orthorhombic K₂CuC₂O₆ [Fdd2, orthorhombic] / DFT-PBEsol / maximum site-projected spin moment: 0.586 μB
monoclinic VNbO₄ [P2₁/m, monoclinic], strained +2.25% in shear between [001] and [100] / SCAN / maximum site-projected spin moment: 1.617 μB
YbCo2O4 [P2/m] / DFT-HSE06 (remark: 4f moments left out) / maximum site-projected spin moment: 1.882 μB
monoclinic VSn₂Se₆ [C2/m, monoclinic] / N12-SX / maximum site-projected spin moment: 1.263 μB
trigonal Gd₂CN₂O₂ [P3̄m1, trigonal], biaxially strained by -0.8% in the (0001) plane / DFT-HSE06 / maximum site-projected spin moment: 6.844 μB
tetragonal Au₂MnSiSe₄ [I4̄2m, tetragonal] / DFT-r2SCAN / maximum site-projected spin moment: 4.387 μB
Sc3CoIn2 [P4/mmm], at 5 GPa / DFT-PBEsol (remark: doubtful) / maximum site-projected spin moment: 0.554 μB
monoclinic MoBr₄ [C2/m, monoclinic], -0.8% uniaxial strain parallel to [001] / DFT-HSE06 / maximum site-projected spin moment: 0.959 μB
rhombohedral BiFeO3 [R3c], +1.8% shear strain between [1-100] and [11-20] / r2SCAN+rVV10 / maximum site-projected spin moment: 3.879 μB [experiment: unstrained BiFeO3 (rhombohedrally distorted perovskite, R3c): ordered moment = 4.11 μB (single crystal, for Fe)]
tetragonal Rb₂CoF₄ [I4/mmm, tetragonal], +2% [110] uniaxial strain, lateral dimensions fixed / DFT-HSE06 / maximum site-projected spin moment: 2.788 μB
monoclinic Pt₂FeNi₂Si₂ [C2/m, monoclinic], moments aligned in the same direction / HISS (remark: doubtful: the cells may be in different spin or electronic states, so their differences needn't come from the stated change) / maximum site-projected spin moment: 3.178 μB
LaFeO3 [Imma] / optB88-vdW+U+SOC / maximum site-projected spin moment: 4.392 μB / maximum absolute site-resolved orbital moment m_orb: 0.017 μB [experiment: LaFeO3 (Pnma): ordered moment = 4.6 μB (for Fe)]
orthorhombic LuVPO [Pmma, orthorhombic], biaxially strained by +2% in the (100) plane / HSEsol / maximum site-projected spin moment: 2.125 μB / strain-induced change in total energy: 10.69 meV atom⁻¹ / average in-plane stress (σ_xx + σ_yy)/2 (tensile > 0): 4.934 GPa
BaFePtO6 [P-31c], spins alternating (0001) planes / DFT (LDA) / maximum site-projected spin moment: 1.860 μB
tetragonal HoBi₂O₄Cl [P4/mmm, tetragonal] / DFT-PBEsol / maximum site-projected spin moment: 3.855 μB
rhombohedral VIn₂AlO₆ [R3, rhombohedral] / LAK / maximum site-projected spin moment: 1.851 μB